Calculated properties

1. USbSe4 (C2/m, No. 12): r2SCAN+rVV10 volume 29.4 Å³/atom
2. Mg2CdTeSe2 (P3m1, No. 156): r2SCAN+rVV10 volume 28.9 Å³/atom
3. TbRu2Ge2 (I4/mmm, No. 139): r2SCAN volume 17.6 Å³/atom; vs measured: volume = 17.60 Å³/atom (diffraction)
4. GaMoO4 (C2/m): r2SCAN+U+rVV10 volume 10.3 Å³/atom
5. Bi4As2S3 (P-3m1, No. 164): r2SCAN+rVV10 volume 26.4 Å³/atom
6. HoZr2Pb (Cmcm, No. 63): r2SCAN volume 25.9 Å³/atom
7. tarbuttite (Zn2(PO4)(OH)): r2SCAN+rVV10 volume 10.6 Å³/atom; vs measured: volume = 10.82 Å³/atom (diffraction)
8. MnIr4Ga3 (Pmmm): r2SCAN volume 13.9 Å³/atom
9. AlGe26Te27 (Fm-3m, No. 225): HSEsol volume 25.9 Å³/atom
10. Ba3SnO5 (Amm2, No. 38): r2SCAN volume 17.7 Å³/atom
11. chalcopyrite CuBSe2 (I-42d): r2SCANh volume 16.9 Å³/atom
12. ScAgZn4 (F-43m, No. 216): r2SCAN volume 15.8 Å³/atom